First-principles data

Ga2SeS in No. 156 by HSE06@PBE => computed smallest direct gap 1.811 eV
ScGaAl2N4 in No. 6, +4.5% biaxial strain in the (010) plane by DFT-HSE06 => computed smallest direct gap 3.922 eV
In2HfSiO7 in No. 8 by HSE06@PBE => computed smallest direct gap 4.402 eV
Mg4Ga2O7 in No. 194 by HSE06@PBE => computed smallest direct gap 4.333 eV
Ga5AlP6 in No. 8, -2% uniaxial strain along [010] by HSE06@PBE => computed smallest direct gap 2.449 eV
Ba2HfZrO6 in No. 123, +4.5% uniaxial strain along [100] by HSE06@PBE => computed smallest direct gap 4.927 eV
TiSiC2 in R3m by HSE06+D3(BJ)-ATM => computed smallest direct gap 2.235 eV
γ-CuCl by GW (G₀W₀@PBE) => computed smallest direct gap 1.451 eV; vs experiment: band gap 3.5 eV (direct, approximate)
Si3GeO8 in No. 5 by DFT-HSE06 => computed smallest direct gap 6.739 eV
aphthitalite (K3NaS2O8), +1.2% biaxial strain in the (10-10) plane by PBE0@PBE => computed smallest direct gap 8.206 eV
CsAgO in No. 139, -2% biaxial strain in the (001) plane by DFT-HSE06 => computed smallest direct gap 2.842 eV
SrZn3O4 in No. 166 by DFT (LDA) => computed smallest direct gap 1.523 eV
WMoSTe3 in No. 156 by rVV10 (remark: doubtful: the gap is so narrow that the bands may be crossed or inverted) => computed smallest direct gap 0.294 eV
Ta2O5 in No. 139 by MS2 => computed smallest direct gap 1.914 eV; vs experiment: Ta2O5 (Amm2): band gap 4.0 eV (powder, diffuse reflectance)
TiHf3O8 in No. 65 by RPBE => computed smallest direct gap 2.527 eV
HfZrS4 in No. 10, +2% biaxial strain in the (100) plane by GW (G₀W₀@PBE) => computed smallest direct gap 1.796 eV
Mo4SSeTe6 in No. 6 by HSEsol => computed smallest direct gap 1.213 eV
InGa2Al3N6 in No. 8 by GW (G₀W₀@PBE) => computed smallest direct gap 3.636 eV
Ge2CO6 in No. 5, on the lattice of Si2CO6 by HSEsol => computed smallest direct gap 5.944 eV
Pb2SSe in No. 10, +1% biaxial strain in the (010) plane by DFT-HSE06 => computed smallest direct gap 0.752 eV; vs experiment: unstrained PbS0.5Se0.5 (alloy, Fm-3m): band gap 0.33 eV (300 K)
GeSi7C8 in No. 156, -0.75% uniaxial strain along [0001] by DFT-r2SCAN => computed smallest direct gap 3.689 eV
TiSiO4 in No. 3, -1.5% uniaxial strain along [001] by DFT-HSE06 => computed smallest direct gap 5.808 eV
BaAg2SnS4 in No. 23, +1% biaxial strain in the (001) plane by DFT (LDA) => computed smallest direct gap 0.915 eV
2H-WSe2, -2% biaxial strain in the (0001) plane by GLLB-SC => computed smallest direct gap 2.147 eV; vs experiment: unstrained WSe2 (P63/mmc): smallest direct gap 1.62 eV (300 K, piezoreflectance)
In3GaP4 in No. 38, +2.25% shear strain between [100] and [010] by DFT-PBEsol => computed smallest direct gap 0.508 eV; vs experiment: In0.75Ga0.25P (P63mc): band gap 1.6 eV (nanostructure, 10 K, photoluminescence assigned to band-to-band emission)
CdZnO2 in R3m, on the lattice of MgZnO2 by DFT-r2SCAN => computed smallest direct gap 0.348 eV
MgTe in No. 216 by DFT-r2SCAN => computed smallest direct gap 3.122 eV; vs experiment: band gap 3.67 eV (2 K)
Ga3P2N in No. 36, +2.4% uniaxial strain along [001], other dimensions held by HSE06@PBE => computed smallest direct gap 2.352 eV
ScInAl2N4 in No. 156, -1.5% biaxial strain in the (11-20) plane by DFT-HSE06 => computed smallest direct gap 2.765 eV
hexagonal La2O3 in No. 164 by DFT-r2SCAN => computed smallest direct gap 4.363 eV; vs experiment: La2O3 (C-form, Ia-3): optical gap 5.6 eV (film, onset of strong absorption, UV absorption edge)
PbFBr in P4/nmm, on the lattice of PbFCl by HSE06@PBE => computed smallest direct gap 3.382 eV
ferruccite (NaBF4) in Cmcm by HSE06@PBE => computed smallest direct gap 10.32 eV